First-principles data

With HSE06, we obtain for HfCdTl<sub>2</sub>Se<sub>4</sub> (space group I-42m) a calculated band gap E<sub>g</sub> of 1.71 eV. With r2SCAN, we obtain for Al<sub>2</sub>MgS<sub>4</sub> (space group R-3m) a calculated minimum direct band gap of 2.72 eV. Experimentally, Al2MgS4 (Pnma) has an optical gap of 4.33 eV (at 13 K, by optical absorption, on a single crystal). With r2SCAN, we obtain for TiO<sub>2</sub> (space group Fd-3m) a mass density of 3.63 g/cm3 and a cohesive energy of 6.58 eV/atom. In experiments on TiO2 (phase not stated), the cohesive energy is 6.59 eV per atom (atomization enthalpy at 298 K, from measured heats, thermochemical cycle). In experiments on TiO2 (rutile, P42/mnm), the density is 4.25 g/cm³ (synthetic). Calculations on IrMoSi (space group Pnma) (NSP calculation) with r2SCAN yield an atomic volume of 14.1 Å³/atom. With r2SCAN, we obtain for PbInRb (space group P4/nmm) a magnetization M of 0.00 μB per atom. Calculations on La2NiPt (space group Amm2) with r2SCAN yield a shear modulus of elasticity of 18 GPa and a Young's modulus (Y) of 51 GPa. Calculations on N<sub>2</sub>H<sub>8</sub>ReI<sub>6</sub> (space group Fm-3m) with r2SCAN+rVV10 yield a magnetization M of 0.00 μB per atom. Calculations on AuMnCs<sub>2</sub>F<sub>8</sub> (space group C2/m) with r2SCAN+U+rVV10 yield a mass density of 5.11 g/cm3 and a signed distance to the hull of all other phases (positive above) of 48 meV/atom.